Computed values

According to r2SCAN meta-GGA, a neutral Nb-on-Ta antisite (site 1 of 2) in Ti4Ta3NbC8 (P-1) (32-atom cell) has a mean outward shift of the defect site's first shell of neighbours of 0.011 Å and a largest shift of a host atom of 0.011 Å. At the HSE06 hybrid DFT level, InAl4Te7 (Pmn21) shows a theoretical widest gap near the Fermi level of 1.875 eV and a theoretical gap between filled and empty levels of 0.000 eV. According to r2SCAN meta-GGA, InMn2Rh3 (P4/mmm) has a lattice constant a of 3.096 Å, a lattice constant c of 9.295 Å, a density of 9.939 g/cm³, a mean distance to the nearest neighbour of 2.664 Å and a mean distance from In to its 14 nearest neighbours of 2.912 Å. At the r2SCAN meta-GGA level, Cu7Si (Immm) shows a lattice constant a of 5.061 Å, a lattice constant b of 5.062 Å, a lattice constant c of 7.186 Å, a density of 8.531 g/cm³, a mean distance to the nearest neighbour of 2.530 Å and a mean distance from Si to its 12 nearest neighbours of 2.534 Å. At the DFT (PBEsol) level, Au3In3Sb (R-3) shows a lowest optical phonon at the zone centre (negative if imaginary) of 25.16 cm⁻¹. At the DFT (PBEsol) level, a sheet of In4S5Br (close pair) (remark: doubtful) shows an ionization energy of 5.2 eV. According to DFT (PBEsol), CaGeO3 (C2/c) has a theoretical widest gap near the Fermi level of 3.055 eV and a theoretical gap between filled and empty levels of 3.055 eV. According to r2SCAN meta-GGA, the Pt7Ag5(001) surface (C2/m) (t_film = 13.7 Å) has a density of states within about 0.2 eV of the Fermi level of 0.583 states/eV per atom. According to r2SCAN meta-GGA, a S atom occupying a Cl lattice site in K3YCl6 (R-3) (on 1 of 24 sublattice sites) has a theoretical widest gap near the Fermi level of 3.550 eV and a theoretical gap between filled and empty levels of 1.121 eV. At the r2SCAN meta-GGA level, a neutral Se-on-Te antisite (site 2 of 3) in Hg6SeTe5 (P2) (supercell size: 24 atoms, reference: pure elements) shows a formation energy of -0.1 eV. According to r2SCAN meta-GGA, K2CuVSe4 (Fddd) has a lattice constant a of 5.609 Å, a lattice constant b of 13.40 Å, a lattice constant c of 23.58 Å, a density of 3.810 g/cm³, a mean distance to the nearest neighbour of 2.583 Å and a shortest distance between two atoms of 2.295 Å. In the lab, it shows a = 5.631, b = 13.264, c = 23.468 Å (293 K, X-ray diffraction, on the paper's own axes). At the MACE-MPA-0 (machine-learned potential) level, a Br atom occupying a S lattice site (site 2 of 3) in Ba2Sn3S8 (C2/m) (on 1 of 16 sublattice sites) shows a substitution energy of -0.9 eV. At the HSE12 level, the KCNSe(010) surface (P21/c) (t_film = 11.2 Å) shows an electron affinity of 1.3 eV. According to r2SCAN meta-GGA, Fe7Co (Pmmm) has a density of states within about 0.4 eV of the Fermi level of 0.606 states/eV per atom, a spin polarisation near the Fermi level of -54.23 % and a largest spin moment on one atom of 2.896 μB. According to DFT-LDA, LaScAl2 (P4/mmm) has a density of states within about 0.2 eV of the Fermi level of 0.521 states/eV per atom and a mean Fermi velocity of 4.078 10⁵ m/s. At the r2SCAN meta-GGA level, an As atom occupying a Ge lattice site in Y4SiGeS2 (I-4m2) (on 1 of 4 sublattice sites) shows a density of states within about 0.4 eV of the Fermi level of 0.155 states/eV per atom. According to r2SCAN meta-GGA, the ZnHfN2(11-20) surface (R-3m) (t_film = 5.0 Å) has a theoretical smallest direct gap of 1.515 eV. At the r2SCAN meta-GGA level, Mn2CoAl (P4mm) shows a volume of 13 Å³ per atom. At the HISS level, an ultrathin sheet of FePb2C6N6 (P-3) (1 layer thick) shows a theoretical band gap of 5.3 eV. According to HISS, CuMn4GaSe8 (I-4m2) has a largest spin moment on one atom of 4.373 μB. At the SevenNet-l3i5 (machine-learned potential) level, Ti3Cu4Al2 (P-3m1) shows an elastic constant C44 of 33.20 GPa, a Poisson's ratio (Hill average) of 0.374, a longitudinal speed of sound in a polycrystal of 5.472 km/s, a transverse speed of sound in a polycrystal of 2.457 km/s and an elastic Debye temperature of 342.4 K. According to vdW-DF3-opt1, a neutral Ta vacancy in TiTaGe (I4/mmm) (30-atom cell) has a density of states within about 0.4 eV of the Fermi level of 0.714 states/eV per atom. At the PET-OMat-S (machine-learned potential) level, a neutral Mg-on-Zn antisite (site 2 of 5) in Mg2CdZn5O8 (R3m) (supercell size: 48 atoms, reference: pure elements) shows a formation energy of -2.3 eV. At the DFT-LDA level, an ultrathin sheet of Mo2SeTe3 (C2/m) (N = 2 layers) shows a theoretical smallest direct gap of 1.047 eV.